| crystal | space group | system | experiment | method | remark | result |
|---|---|---|---|---|---|---|
| MgZn2O3 | Imm2 | +0.8% biaxial strain in the (001) plane | MgZn2O3 (alloy, P63mc): band gap 3.99 eV (film, optical transmission) | GGA-PBEsol | - | calculated smallest direct gap 1.440 eV |
| hexagonal Sn3Sb4 | P63/m | - | - | PET-OMAD-S (machine-learned potential) | without LO-TO splitting | highest zone-center phonon frequency 169 cm⁻¹ |
| hexagonal WN | P63mc | - | - | RPBE | - | calculated band gap 0.00 eV |
| monoclinic SnSi7C8 | Pm | -0.75% biaxial strain in the (001) plane | - | GGA-PBE | - | volume 11.0 Å³ per atom |
| tetragonal Cs2HgF4 | I4/mmm | at 2 GPa | - | GGA-PBEsol | - | hole mass (harmonic mean over directions) 0.815 m_e |
| hexagonal PbFCl | P63/mmc | +1% uniaxial strain along [0001] | unstrained PbFCl (P4/nmm): band gap 5.2 eV (single crystal, reflection spectroscopy) | SCAN | - | calculated band gap 3.77 eV |
| triclinic CuMnO2 | P-1 | at 5 GPa | - | LDA+U | - | calculated band gap 0.92 eV |
| MnV | Pm-3m | - | - | MACE-MPA-0 (machine-learned potential) | without LO-TO splitting | highest zone-center phonon frequency 233 cm⁻¹ |
| CuCo7 | P4/mmm | - | - | PET-OMat-S (machine-learned potential) | - | shear modulus (Hill average) 87.59 GPa; Young's modulus (Hill average) 225.9 GPa; elastic constant C11 243.8 GPa; elastic constant C12 142.4 GPa; elastic constant C13 149.2 GPa; elastic constant C33 242.0 GPa |
| TaMo2N3 | P-3m1 | - | - | SevenNet-l3i5 (machine-learned potential) | - | elastic constant C11 26.77 GPa; elastic constant C12 909.3 GPa; elastic constant C13 289.4 GPa; elastic constant C33 381.1 GPa; elastic constant C44 -1258 GPa |
| tetragonal NaGe5 | P-421m | -2% uniaxial strain along [110] | - | GGA-PBEsol | doubtful | energy relative to the unstrained cell 3.691 meV/atom |
| AsF5 | I4/m | +1.6% biaxial strain in the (001) plane | - | r²SCAN+D4 | - | energy relative to the unstrained cell 0.467 meV/atom; mean in-plane stress, positive in tension 0.347 GPa |
| rhombohedral Li2TaNbO6 | R-3 | - | - | PW91 | - | lowest optical phonon at the zone centre (negative if imaginary) -98.51 cm⁻¹ |
| Cu2InAlSe4 | P-3m1 | - | - | GGA-PBEsol | - | elastic constant C33 215.9 GPa; elastic constant C44 1.45 GPa; Poisson's ratio (Hill average) 0.403 |
| orthorhombic LiGaS2 | Pca21 | - | - | PET-OMAD-S+D3(BJ) (machine-learned potential) | - | bulk modulus 45 GPa |
| SrCd2F6 | P-3m1 | - | - | GGA-PBEsol | - | mean electron effective mass 0.50 electron masses |
| pyrite-type CuS2 | - | started as P21 | density 4.24 g/cm³ (pyrite type), a = 5.79 Å (cubic, synthesised at high pressure) | PBE+D3(BJ) | - | density 4.512 g/cm³; mean distance to the nearest neighbour 2.158 Å; lattice constant a 5.728 Å; shortest distance from Cu to another atom 2.425 Å |
| tetragonal Ca2TiSiO6 | P4/mmm | P4/mmm order with 33% unlike pairs | - | GGA-PBE | - | density 3.944 g/cm³; mean distance to the nearest neighbour 1.980 Å |
| PbTiO3 | Pm-3m | on the lattice of PbZrO3 | - | GGA-PBE | doubtful | hole mass (harmonic mean over directions) 1.792 m_e |
| tetragonal Pt5InP | P4/mmm | +1.5% biaxial strain in the (001) plane | - | GGA-PBEsol | - | density of states within about 0.2 eV of the Fermi level 0.160 states/eV per atom; energy relative to the unstrained cell 7.688 meV/atom; mean in-plane stress, positive in tension 5.294 GPa |
| AgCuN | P-6m2 | - | - | revPBE+D3(BJ)+SOC | - | density of states within about 0.2 eV of the Fermi level 0.404 states/eV per atom; mean Fermi velocity 5.192 10⁵ m/s |
| monoclinic W2S3Se | Cm | +2% biaxial strain in the (100) plane, other dimensions held | - | r²SCAN | - | calculated smallest direct gap 1.678 eV |
| tetragonal Cs3MgBr5 | I4/mcm | - | - | SevenNet-0 (machine-learned potential) | - | elastic constant C44 4.84 GPa; Poisson's ratio (Hill average) 0.301; longitudinal speed of sound in a polycrystal 1.926 km/s; transverse speed of sound in a polycrystal 1.028 km/s; elastic Debye temperature 97.84 K |
| orthorhombic SiGe | Pmma | - | - | PET-MAD-S 1.6 (machine-learned potential) | - | lowest optical phonon at the zone centre (negative if imaginary) 111.0 cm⁻¹ |